We ran HSE06 hybrid DFT on low-temperature monoclinic BaBiO3 [P21/c] and found that its calculated direct gap E$_{g}$^dir is 1.79 eV and its calculated E$_{g}$^SOC is 0.60 eV. We ran r²SCAN+D4 on BiBrCl2 [Cmcm] and found that its volumetric mass density is 4.75 g/cm^3 and its energy above the convex hull of competing phases is 71 meV atom⁻¹. When ZnMoO$_{4}$·H$_{2}$O [P$\bar{1}$, triclinic] is calculated with DFT (PBEsol), the net magnetic moment μ is 0.00 μ_B/atom. When LuInS2 [R-3m] is calculated with r²SCAN+rVV10, the formation energy from the elements is -1.58 eV/atom. When KNaRhH$_{5}$ [Cm, monoclinic] is calculated with DD-r²SCANH with spin-orbit coupling, the DD-r2SCANH minimum direct gap minus fundamental gap is 0.09 eV. We ran r²SCAN+rVV10 on BaSn2S5 [Fd-3m] and found that its calculated Kane energy parameter of the lowest vertical band-to-band transition is 0.00 eV. We ran r2SCAN meta-GGA on VRuP [Pnma, orthorhombic] and found that its V/N is 13.2 Å^3/atom. When PrMoC$_{2}$ [Pnma, orthorhombic] is calculated with r2SCAN meta-GGA, the majority-minus-minority spin polarisation of the current is 0.0 %, the lowest plasma frequency ω$_{p}$ along any direction is 2.62 eV, the max. eigenvalue of the ω$_{p}$ tensor is 2.81 eV, the ρ × λ is 28.1 10⁻¹⁶ Ω m², the (ρλ)_min (best transport axis) is 26.0 10⁻¹⁶ Ω m² and the ρ × λ (worst-case axis) is 30.8 10⁻¹⁶ Ω m². We ran r²SCAN+rVV10 on KLiNb2O6 [R3] and found that its calculated bandgap is 3.32 eV. We ran r2SCAN meta-GGA on PbTe$_{2}$ [P3m1, trigonal] and found that its formation energy from the elements is -0.27 eV/atom. We ran r2SCAN meta-GGA on Na4Al3Ge3O12I [P-43n] and found that its net magnetic moment μ is 0.00 μ_B/atom. When PbGaCl$_{3}$ [R3c, rhombohedral] is calculated with optB86b-vdW, the volumetric mass density is 4.56 g/cm^3. We ran HSE06 hybrid DFT on Li6Mg5In4Cl20 [I4/mmm] and found that its calculated bandgap is 4.53 eV. In the lab, BiB3O6 (C2) shows a band gap of 4.55 eV (single crystal). We ran r2SCAN meta-GGA on BiB$_{3}$O$_{6}$ [C2/c, monoclinic] (spin polarisation off) and found that its calculated bandgap is 4.60 eV. We ran the Bethe-Salpeter equation (on r²SCAN's bands) on Cs$_{4}$AgCl$_{3}$ [P4/mmm, tetragonal] and found that its lowest singlet exciton binding energy from the Bethe–Salpeter equation is 0.775 eV, its first bright exciton energy above S$_{1}$ is 0.000 meV, its E(first non-dark singlet) − E(S$_{1}$) is 0.000 meV, its total oscillator strength of the first bright excitonic transition is 1.53 per nm³, its lowest bright exciton oscillator strength for optimally polarised light is 4.6 per nm³ and its ΔE$_{ST}$ is 497.2 meV. When Bi$_{2}$As [P$\bar{3}$m1, trigonal] is calculated with vdW-DF3-opt2, the V/N is 30.4 Å^3/atom.